indium bismuthide in P4/nmm, No. 129 by DFT-PBEsol (remark: doubtful: it relaxed to a cell whose proportions differ from the given one's by over 8%) => mean atomic volume 29.3 Å3/atom [expt.: volume = 29.88 Å³/atom (diffraction)]
nickel monoaluminide in P6/mmm, No. 191 by optB86b-vdW => mean atomic volume 13.9 Å3/atom [expt.: NiAl (Pm-3m): volume = 11.96 Å³/atom (diffraction)]
Na$_{2}$CaGeCl$_{6}$ in R3, No. 146 by DFT (r2SCAN) => mean atomic volume 25.7 Å3/atom
Rh$_{4}$Ni$_{2}$AlIn$_{5}$ in I4/mmm, No. 139 by DFT (r2SCAN) => mean atomic volume 15.5 Å3/atom
magnesia in P4$_{2}$/mnm, No. 136, uniaxially strained by -1.5% along [110] by SCAN+rVV10 => mean atomic volume 12.1 Å3/atom [expt.: unstrained MgO (Fm-3m): volume = 9.34 Å³/atom (296 K, diffraction)]
Nb$_{10}$PbSi in C2/m, No. 12 by hybrid DFT (HSE06) => mean atomic volume 17.9 Å3/atom
Hf$_{2}$IrCo$_{3}$ in R$\bar{3}$m, No. 166 by hybrid DFT (HSE06) (remark: doubtful: the cells may be in different spin or electronic states, so their differences needn't come from the stated change) => mean atomic volume 15.1 Å3/atom
Heusler CrFe$_{2}$Ga by DFT (r2SCAN) (remark: doubtful) => mean atomic volume 12.2 Å3/atom [expt.: volume = 12.35 Å³/atom (diffraction)]
HfZn$_{2}$ in P6/mmm, No. 191 by DFT (LDA) => mean atomic volume 15.6 Å3/atom [expt.: HfZn2 (Fd-3m): volume = 16.34 Å³/atom (diffraction)]
Mg2Cd2SeTe3 in Fmm2 by DFT (r2SCAN) => mean atomic volume 32.6 Å3/atom
MgZn$_{3}$SeTe$_{3}$ in R3m, No. 160 by DFT-PBEsol => mean atomic volume 27.6 Å3/atom
Ba2Ir2RhAuB4 in C222 by DFT (LDA) => mean atomic volume 16.9 Å3/atom
Pb$_{6}$CdSe$_{7}$ in I4/mmm, No. 139 by r2SCAN-L => mean atomic volume 29.0 Å3/atom
HfTe in I4$_{1}$md, No. 109 by LDA+SOC => mean atomic volume 22.2 Å3/atom
iodine trifluoride in Cmc2$_{1}$, No. 36, 2 GPa by r2SCAN+D3(BJ) => mean atomic volume 15.9 Å3/atom
CsRbLa2O4 in P-6m2, -1.5% biaxial strain in the (0001) plane by r2SCAN+D3(BJ) => mean atomic volume 19.8 Å3/atom
IrAg$_{7}$ in Fm$\bar{3}$m, No. 225, -1.5% biaxial strain parallel to (001) by CHGNet 0.3.0 (machine-learned potential) => mean atomic volume 17.2 Å3/atom
Ag$_{2}$CdSiSeTe$_{3}$ in Cm, No. 8 by PBEsol+D3 => mean atomic volume 27.8 Å3/atom
zinc-blende mercuric selenide in F$\bar{4}$3m, No. 216, +1% biaxial strain parallel to (110) by PET-OMat-S (machine-learned potential) => mean atomic volume 31.2 Å3/atom [expt.: unstrained HgSe (F-43m): volume = 28.15 Å³/atom (diffraction)]
GeSi7 in P-43m, +1.2% uniaxial strain along [111] by MACE-MPA-0 (machine-learned potential) => mean atomic volume 20.9 Å3/atom
GeSi$_{3}$ in P$\bar{4}$m2, No. 115 by WC => mean atomic volume 20.7 Å3/atom
TaNbTi in Imma, No. 74 by hybrid DFT (HSE06) => mean atomic volume 17.7 Å3/atom
manganese monoxide in Cmc2$_{1}$, No. 36 by hybrid DFT (HSE06) (remark: doubtful: it relaxed to a cell whose proportions differ from the given one's by over 8%) => mean atomic volume 13.2 Å3/atom [expt.: MnO (Fm-3m): volume = 11.02 Å³/atom (diffraction)]
Na$_{2}$Li$_{2}$SrP$_{2}$ in R$\bar{3}$m, No. 166 by DFT (LDA) => mean atomic volume 19.6 Å3/atom